First-principles data

ordered PbSe$_{0.5}$Te$_{0.5}$ [P4/mmm] by PBEsol => energy of formation -0.42 eV per atom
CaCo$_2$Ga$_3$ [Cmcm] by PBE => energy of formation -0.37 eV per atom
GaAlSe$_3$ [Cm] by MACE-MPA-0 (machine-learned potential) => shear modulus (Hill average) 16.26 GPa, Young's modulus (Hill average) 42.73 GPa, Poisson's ratio (Hill average) 0.314, longitudinal speed of sound in a polycrystal 3.548 km/s, transverse speed of sound in a polycrystal 1.847 km/s, elastic Debye temperature 215.6 K
zinc silicon nitride [R3m] by PBE (remark: doubtful) => static permittivity 11.4
hexagonal molybdenum phosphide, P = 10 GPa by PET-MAD-S 1.6 (machine-learned potential) => volume 13.8 Å³ per atom [experiment: MoP (P-6m2) at ambient pressure: volume 14.35 Å³/atom (diffraction)]
NaCd [Pmmn] by PBE => theoretical band gap 0.00 eV
MnSnN$_2$ [P3m1] by WC => net moment 0.57 μB per atom
L10 iron platinum, P = 10 GPa by vdW-DF2 => theoretical band gap 0.00 eV
Hf2ZrNbO8 [P-4m2], +0.75% uniaxial strain along [110] by r²SCAN => lattice constant a 3.578 Å, lattice constant c 10.29 Å, density 8.435 g/cm³, mean distance to the nearest neighbour 2.055 Å, shortest distance from Zr to its first shell of neighbours 2.069 Å, longest distance from Zr to its first shell of neighbours 2.069 Å
BiSb$_3$Te$_6$, nanosheet by HSE06@PBE => ionization potential 5.19 eV
double perovskite LiBa2ReO6 [Fm-3m] by r²SCAN => energy of formation -2.59 eV per atom
InGaAl2N4 [P3m1], +1% biaxial strain in the (0001) plane by PBE => volume 12.4 Å³ per atom
Ni5Ga4Ge [Cmcm] by PBE => volume 13.2 Å³ per atom
SrTi$_2$HfO$_6$ [P4/mmm] by PBEsol => density of states within about 0.2 eV of the Fermi level 0.448 states/eV per atom
ordered Mg$_{0.5}$Zn$_{0.5}$O [P3m1], ordered, space group P3m1, 33% unlike pairs by MACE-MPA-0 (machine-learned potential) => volume 12.3 Å³ per atom
CoSn$_3$ [P4$_2$/mnm] by PBE => density 7.571 g/cm³, mean distance to the nearest neighbour 2.651 Å, lattice constant a 6.762 Å, lattice constant c 7.963 Å, mean distance from the Sn site to its first shell of neighbours 2.996 Å